Calculated properties

formula	symmetry	system	method	remark	result	observed
cubic Mo2NbW	Fm-3m, #225	fixed TaNbMo2 cell	PBE	-	avg. Fermi velocity vF 7.010 10⁵ m/s	-
NiAgIr2	P4/mmm	on the lattice of NiAgCu2	LDA	doubtful	avg. Fermi velocity vF 3.538 10⁵ m/s	-
CoCu2Al	P4/mmm	-	PBE	-	avg. Fermi velocity vF 3.405 10⁵ m/s; Voigt–Reuss–Hill shear modulus 70.81 GPa; VRH-averaged elastic modulus E 184.8 GPa; Poisson's ratio (Hill) 0.305	-
cubic PbAu3	Pm-3m, #221	fixed Pd3Pb cell	vdW-DF	doubtful	avg. Fermi velocity vF 9.271 10⁵ m/s	-
orthorhombic Sn2CuAg	Pmm2, #25	fixed AgCuAl2 cell	PBEsol	doubtful	avg. Fermi velocity vF 10.43 10⁵ m/s	-
cubic PdAu3	Pm-3m, #221	fixed Au3Cu cell	LDA	-	avg. Fermi velocity vF 10.16 10⁵ m/s	-
B2 FeTi	-	fixed TiRu cell	PBEsol	-	avg. Fermi velocity vF 3.720 10⁵ m/s; maximum local spin moment 0.000 μ_B	-
rhombohedral SnPtO2	R-3m, #166	-	r²SCAN	doubtful	avg. Fermi velocity vF 5.392 10⁵ m/s	-
δ-titanium dihydride	Fm-3m, #225	(001)-plane biaxial strain: +2%	AM05	doubtful	avg. Fermi velocity vF 2.189 10⁵ m/s	-
hexagonal niobium(IV) carbide	P6_3/mmc, #194	fixed NbN cell	SCAN	doubtful	avg. Fermi velocity vF 4.382 10⁵ m/s	-
rhombohedral InAg2	R-3m, #166	-	revPBE	-	avg. Fermi velocity vF 11.69 10⁵ m/s	-
orthorhombic strontium monosilicide	Cmcm, #63	fixed BaSi cell	optB88-vdW	doubtful	avg. Fermi velocity vF 3.918 10⁵ m/s	-
hcp zirconium	-	under uniaxial strain of +2.4% in the [11-20] direction, other dimensions fixed	r²SCAN	doubtful	avg. Fermi velocity vF 3.405 10⁵ m/s	-
trigonal SnAg	P-3m1, #164	-	LDA	doubtful	avg. Fermi velocity vF 10.36 10⁵ m/s	-
CsCl-type MgPd	Pm-3m	-1% biaxial strain in the (001) plane	PBEsol	doubtful	avg. Fermi velocity vF 6.236 10⁵ m/s; strain energy -2.140 meV/atom	-
anti-CdI2-type tantalum hemicarbide	-	(0001)-plane biaxial strain: -2.4%	WC	doubtful	avg. Fermi velocity vF 3.932 10⁵ m/s	-
hexagonal IrCu	P-6m2, #187	-	vdW-DF-cx	doubtful	avg. Fermi velocity vF 3.049 10⁵ m/s	-
B2 CaPd	-	-	PBEsol	doubtful	avg. Fermi velocity vF 4.522 10⁵ m/s	-
ZrS	P4/nmm	-	PBEsol	doubtful	avg. Fermi velocity vF 5.089 10⁵ m/s	-
alpha-Ti	P63/mmc	-3.6% biaxial strain in the (0001) plane, other dimensions held	PBEsol	doubtful	avg. Fermi velocity vF 2.636 10⁵ m/s	-
trigonal Al2CuRh	P3m1, #156	-	WC	-	avg. Fermi velocity vF 5.611 10⁵ m/s	-
hcp Cd	P63/mmc	-	PBEsol	-	avg. Fermi velocity vF 13.49 10⁵ m/s; polarization-averaged intraband plasma energy 7.992 eV; bare in-plane plasma frequency ωp,ab 7.608 eV; ħω_p,c 8.711 eV; direction-averaged resistivity scaling figure of merit (ρ0λ) 11.96 10⁻¹⁶ Ω m²; basal-plane ρλ 12.80 10⁻¹⁶ Ω m²	-
elemental silver	-	shear strain of +1.5% between the [001] and [110] directions	PBE	-	avg. Fermi velocity vF 13.90 10⁵ m/s; polarization-averaged intraband plasma energy 8.976 eV; direction-averaged resistivity scaling figure of merit (ρ0λ) 8.717 10⁻¹⁶ Ω m²; shear stress 0.262 GPa	unstrained Ag (Fm-3m): plasma energy = 9.01 eV (Drude fit by eye to infrared optical constants)
cubic Sn2Ir	Fm-3m, #225	-	PBE	doubtful	avg. Fermi velocity vF 7.012 10⁵ m/s	-